{"compound": "α-CsCl", "space_group": "Pm-3m", "method": "PET-OMAD-S (machine-learned potential)", "volume [Å³ per atom]": 33.5, "experimental value": "volume 34.84 Å³/atom (diffraction)"}
{"compound": "tetragonal Zn2Sn2Se3Te", "space_group": "#123", "method": "PET-OMAD-S (machine-learned potential)", "volume [Å³ per atom]": 23.5}